Simulation summary

MgSr2TeO6 [P4/mmm], at 4 GPa by r²SCAN -> lattice constant a 3.925 Å, lattice constant c 8.132 Å, density 5.610 g/cm³, mean distance to the nearest neighbour 2.041 Å, shortest distance from Mg to its first shell of neighbours 1.962 Å, longest distance from Mg to its first shell of neighbours 1.962 Å
trigonal K3LiMn2F8 [P-3m1, #164] by PBE+U -> lattice constant a 5.920 Å, lattice constant c 7.703 Å
tetragonal Ba2SbF [P4/mmm, #123] by PBEsol -> lattice constant a 5.438 Å, lattice constant c 4.549 Å, density 5.128 g/cm³, mean distance to the nearest neighbour 2.925 Å
monoclinic HfZrO4 [Pc, #7], biaxial ε∥ = +0.5%, (100) plane by PBE -> lattice constant a 5.060 Å, lattice constant b 5.321 Å, lattice constant c 5.130 Å, density 8.025 g/cm³, mean distance to the nearest neighbour 2.070 Å, shortest distance from Zr to its first shell of neighbours 2.049 Å
SnGe7 [Pmm2], +1.6% biaxial strain in the (001) plane by PBE -> lattice constant a 4.212 Å, lattice constant b 13.86 Å, lattice constant c 7.127 Å, density 5.008 g/cm³, mean distance to the nearest neighbour 2.535 Å, shortest distance from Sn to its first shell of neighbours 2.624 Å
orthorhombic Ta3N5, biaxial ε∥ = -0.8%, (001) plane by PBE -> lattice constant a 3.875 Å, lattice constant b 10.23 Å, lattice constant c 10.41 Å, density 9.865 g/cm³, mean distance to the nearest neighbour 1.998 Å, shortest distance from N to its first shell of neighbours 1.953 Å; vs experimental value: Ta3N5 (Cmcm): a = 3.886, b = 10.212, c = 10.262 Å (diffraction, on the paper's own axes); unstrained Ta3N5 (Cmcm): density = 9.85 g/cm³
Ta2TiC3 [Immm], -1.5% biaxial strain in the (010) plane by PBE -> lattice constant a 3.089 Å, lattice constant b 4.459 Å, lattice constant c 9.265 Å, density 11.60 g/cm³, mean distance to the nearest neighbour 2.170 Å, shortest distance from Ti to its first shell of neighbours 2.163 Å
rhombohedral FeNi2ReO6 [R3, #146] by PBE+U -> lattice constant a 5.117 Å, lattice constant c 13.99 Å
monoclinic YNbO4 [P2_1/c, #14] by PBEsol -> lattice constant a 5.810 Å, lattice constant b 4.955 Å, lattice constant c 5.764 Å, density 5.253 g/cm³, mean distance to the nearest neighbour 2.004 Å, β of the conventional cell 110.5 °; vs experimental value: YNbO4 (β-fergusonite, C2/c): density = 5.57 g/cm³ (calculated from cell)
CoZnO3 [R-3], +0.5% uniaxial strain along [0001] by PBEsol -> lattice constant a 4.878 Å, lattice constant c 13.58 Å, density 6.135 g/cm³, mean distance to the nearest neighbour 1.878 Å, shortest distance from O to its first shell of neighbours 1.855 Å, longest distance from O to its first shell of neighbours 1.968 Å
monoclinic Cd3Zn2S3Se2 [Cm, #8], uniaxial strain ∥ [001]: +2.25% by r²SCAN -> lattice constant a 13.44 Å, lattice constant b 4.046 Å, lattice constant c 10.29 Å, density 4.921 g/cm³, mean distance to the nearest neighbour 2.455 Å, shortest distance from Se to its first shell of neighbours 2.467 Å
TaMo2ReS8 [P2/m], at 1.5 GPa by r2SCAN+D3(BJ) -> lattice constant a 5.557 Å, lattice constant b 3.214 Å, lattice constant c 11.94 Å, density 6.424 g/cm³, mean distance to the nearest neighbour 2.412 Å, shortest distance from S to its first shell of neighbours 2.398 Å
hexagonal KYAg10 [P6/mmm, #191] by PBEsol -> lattice constant a 5.528 Å, lattice constant c 9.164 Å, density 8.263 g/cm³, mean distance to the nearest neighbour 2.844 Å, shortest distance from K to its first shell of neighbours 3.191 Å, longest distance from K to its first shell of neighbours 3.604 Å
ZnIn2Se4 [Aem2] by PBEsol -> lattice constant a 8.035 Å, lattice constant b 8.042 Å, lattice constant c 11.48 Å, density 5.471 g/cm³, mean distance to the nearest neighbour 2.519 Å, shortest distance from Se to its first shell of neighbours 2.445 Å; vs experimental value: ZnIn2Se4 (defect chalcopyrite, I-4): density = 5.44 g/cm³
rhombohedral Ge7S2Se5 [R-3m, #166] by PBE -> lattice constant a 3.959 Å, lattice constant c 67.86 Å, density 5.232 g/cm³, mean distance to the nearest neighbour 2.788 Å
rhombohedral LaYGa2O6 [R32, #155], under an applied pressure of 5 GPa by PBE -> lattice constant a 5.499 Å, lattice constant c 13.14 Å, density 6.708 g/cm³, mean distance to the nearest neighbour 2.042 Å, shortest distance from Ga to its first shell of neighbours 1.970 Å, longest distance from Ga to its first shell of neighbours 1.994 Å
hexagonal Ni4GeSi [P-6m2, #187] by PBEsol -> lattice constant a 3.922 Å, lattice constant c 4.969 Å, density 8.414 g/cm³, mean distance to the nearest neighbour 2.324 Å
trigonal Au3Bi3In2Sn [P3m1, #156], biaxial ε∥ = +3%, (0001) plane by PBE -> lattice constant a 4.970 Å, lattice constant c 11.78 Å, density 10.32 g/cm³, mean distance to the nearest neighbour 2.924 Å, shortest distance from Au to its first shell of neighbours 2.809 Å, longest distance from Au to its first shell of neighbours 3.123 Å
WMoN2 [Pmc21] by r²SCAN -> lattice constant a 2.853 Å, lattice constant b 5.014 Å, lattice constant c 5.658 Å, density 12.63 g/cm³, mean distance to the nearest neighbour 2.160 Å, shortest distance from Mo to its first shell of neighbours 2.188 Å
WTi3Se5Te3 [P3m1] by rVV10 -> lattice constant a 3.564 Å, lattice constant c 26.56 Å, density 6.283 g/cm³, mean distance to the nearest neighbour 2.667 Å, shortest distance from Se to its first shell of neighbours 2.604 Å, longest distance from Se to its first shell of neighbours 2.621 Å
Sr3ZrHf2O9 [P4/mmm], -1.5% biaxial strain in the (001) plane by PBEsol -> lattice constant a 4.052 Å, lattice constant c 12.42 Å, density 6.961 g/cm³, mean distance to the nearest neighbour 2.202 Å, shortest distance from O to its first shell of neighbours 2.026 Å, longest distance from O to its first shell of neighbours 2.083 Å
Au2CuIn3Sn6 [P3m1] by PBEsol -> lattice constant a 4.367 Å, lattice constant c 17.74 Å, density 8.581 g/cm³, mean distance to the nearest neighbour 2.821 Å, shortest distance from In to its first shell of neighbours 2.703 Å, longest distance from In to its first shell of neighbours 3.341 Å
rhombohedral Mn4Te3Se [R-3m, #166], uniaxial strain ∥ [0001]: +0.75% by PBEsol -> lattice constant a 7.874 Å, lattice constant c 9.717 Å, density 6.508 g/cm³, mean distance to the nearest neighbour 2.791 Å, shortest distance from Te to its first shell of neighbours 2.791 Å, longest distance from Te to its first shell of neighbours 2.791 Å
tetragonal YFe8CoGe2 [I4_1/amd, #141] by PBE -> lattice constant a 10.10 Å, lattice constant c 6.297 Å
cubic ThB12 [Fm-3m, #225], under an applied pressure of 10 GPa by r²SCAN -> lattice constant a 7.498 Å, density 5.699 g/cm³, mean distance to the nearest neighbour 1.806 Å, shortest distance from B to its first shell of neighbours 1.724 Å, longest distance from B to its first shell of neighbours 1.789 Å, change in volume -3.897 %; vs experimental value: ThB12 (fcc, Fm-3m) at ambient pressure: a = 7.612 Å
NbNiAl2 [I-4m2] by PBEsol -> lattice constant a 3.773 Å, lattice constant c 8.095 Å, density 5.923 g/cm³, mean distance to the nearest neighbour 2.668 Å, shortest distance from Ni to its first shell of neighbours 2.668 Å, longest distance from Ni to its first shell of neighbours 2.767 Å
alpha-GeSe [Pnma, #62] by rev-vdW-DF2 -> lattice constant a 11.00 Å, lattice constant b 3.891 Å, lattice constant c 4.382 Å, density 5.368 g/cm³, mean distance to the nearest neighbour 2.589 Å; vs experimental value: a = 10.79, b = 3.82, c = 4.38 Å (diffraction, on the paper's own axes), density = 5.6 g/cm³ (orthorhombic, 298 K)
Bi2RuFeO6 [C2/m], at 3 GPa by r²SCAN -> lattice constant a 5.852 Å, lattice constant b 5.406 Å, lattice constant c 7.856 Å, density 8.965 g/cm³, mean distance to the nearest neighbour 2.021 Å
monoclinic Li2IrO3 [C2/m, #12], uniaxial strain ∥ [001]: +1% by PBEsol -> lattice constant a 9.848 Å, lattice constant b 5.968 Å, lattice constant c 5.307 Å, density 5.498 g/cm³, mean distance to the nearest neighbour 1.874 Å, shortest distance from O to its first shell of neighbours 1.790 Å
trigonal In2GaAl3N6 [P3m1, #156], under an applied pressure of 2.5 GPa by PBE -> lattice constant a 3.264 Å, lattice constant c 16.08 Å, density 5.199 g/cm³, mean distance to the nearest neighbour 1.940 Å, shortest distance from Ga to its first shell of neighbours 1.936 Å, longest distance from Ga to its first shell of neighbours 1.988 Å
rhombohedral Ag3AsSe3 [R3c, #161], biaxial ε∥ = +1%, (0001) plane by PBEsol -> lattice constant a 11.45 Å, lattice constant c 8.270 Å, density 6.741 g/cm³, mean distance to the nearest neighbour 2.500 Å, shortest distance from Se to its first shell of neighbours 2.457 Å, longest distance from Se to its first shell of neighbours 2.739 Å; vs experimental value: unstrained Ag3AsSe3 (R3c): a = 11.299, c = 8.759 Å (diffraction)
monoclinic MoFeAl6 [C2/m, #12], biaxial ε∥ = +1.2%, (100) plane by PBEsol -> lattice constant a 8.875 Å, lattice constant b 3.673 Å, lattice constant c 7.885 Å, density 4.531 g/cm³, mean distance to the nearest neighbour 2.666 Å, shortest distance from Mo to its first shell of neighbours 2.722 Å